At3 P1 [R-3], +0.75% biaxial strain in the (0001) plane by PBEsol → theoretical VBM–CBM gap 1.30 eV
Ruddlesden–Popper Sr<sub>4</sub>Ti<sub>3</sub>O<sub>10</sub> by PET-MAD-S 1.6 (machine-learned potential) → mean atomic volume 12.6 Å3/atom
Cu4 N12 O1 P6 [I-43m] by LDA → total magnetic moment per atom 0.15 Bohr magnetons per atom
Fe1 Lu1 O6 Sr2 [Fm-3m], +2% biaxial strain in the (001) plane by WC (remark: not the ground state) → total magnetic moment per atom 0.30 Bohr magnetons per atom
ZrPt2Ni [I4/mmm] by LDA → density of states within about 0.4 eV of the Fermi energy 0.653 states/eV per atom
La1 Mn2 N1 Si2 [Cmmm], -1% uniaxial strain along [100] by r2SCAN → density of states within about 0.4 eV of the Fermi energy 0.461 states/eV per atom, maximum spin magnetic moment on a single atom 2.636 μ_B
Se (selenium) [C2/m], at 8 GPa by PET-OMat-S+D3(BJ) (machine-learned potential) (remark: doubtful) → mean atomic volume 20.4 Å3/atom; vs experimental value: Se (P21/c) at ambient pressure: volume = 29.25 Å³/atom (150 K, diffraction)
Bi1 Ge1 Se3 [R-3] by B1WC → theoretical VBM–CBM gap 1.05 eV
Nb2 Se8 Ta1 W1 [Pmm2] by rVV10 → density of states within about 0.4 eV of the Fermi energy 0.611 states/eV per atom, G<sub>VRH</sub> 22.88 GPa, isotropic Young's modulus in the Voigt–Reuss–Hill (VRH) scheme 58.98 GPa, Poisson's ratio (Hill) 0.289
Co1 Pt5 [Cmmm] by PET-OMat-S (machine-learned potential) (remark: without LO-TO splitting) → highest-frequency Γ mode without LO–TO splitting 185 1/cm
In4 S4 Si1 [Cc], -2% uniaxial strain along [010] by PBEsol → theoretical VBM–CBM gap 0.59 eV
Cd1 Hg1 Te4 Zn2 [I-4] by Stillinger-Weber (force field) → mean atomic volume 31.0 Å3/atom
MnGa4 [Im-3m], +1% biaxial strain in the (110) plane by SevenNet-0 (machine-learned potential) (remark: not the ground state) → mean atomic volume 17.8 Å3/atom
Cu4 Mo1 Pt5 [P4/mmm] by PET-OMat-S (machine-learned potential) → softest optical mode frequency at q = 0 (negative if unstable) 39.76 1/cm
U3Si [Pm-3m] by MACE-MPA-0 (machine-learned potential) → mean atomic volume 19.0 Å3/atom; vs experimental value: volume = 20.52 Å³/atom (diffraction)
Mg1 Mn3 Ni3 Sc5 [Imm2] by HSE06 (remark: doubtful: it includes the strain energy of another functional's geometry) → E<sub>form</sub> -0.22 eV/atom
ReCl<sub>6</sub> (rhenium hexachloride) [P-31m] by rev-vdW-DF2 → total magnetic moment per atom 0.14 Bohr magnetons per atom
K1 Li1 Nb2 O6 [Amm2] by SCAN0 → theoretical minimum direct energy gap 5.363 eV
Bi2 Cl1 S3 Sc1 Se1 [Cm], +0.75% biaxial strain in the (001) plane by PBEsol (remark: doubtful: it relaxed to a cell whose proportions differ from the given one's by over 8%) → strain energy 0.735 meV per atom, mean in-plane stress σ<sub>∥</sub> (positive = tensile) 0.853 GPa
Ga1 Pt6 Ta1 [P4/mmm] by PBEsol → mean atomic volume 15.1 Å3/atom
Bi1 Hg1 Na1 Sr1 [F-43m], -4.5% biaxial strain in the (001) plane, other dimensions held by r2SCAN → strain energy 31.72 meV per atom, mean in-plane stress σ<sub>∥</sub> (positive = tensile) -4.015 GPa
Al1 Co3 Ge2 W1 Zr2 [Pm] by PET-OMat-S (machine-learned potential) → G<sub>VRH</sub> 74.33 GPa, isotropic Young's modulus in the Voigt–Reuss–Hill (VRH) scheme 193.5 GPa, Poisson's ratio (Hill) 0.302, longitudinal wave speed c<sub>L</sub> in a polycrystal 5.441 km/s, polycrystalline shear wave velocity 2.899 km/s, θ<sub>D</sub>^el 391.7 K
Sc3CuO [Cmcm] by SOGGA → density of states within about 0.2 eV of the Fermi energy 0.875 states/eV per atom
Ba1 Lu2 O6 Sr2 [I4/mmm] by r2SCAN → hole effective mass (harmonic mean over directions) 1.735 m₀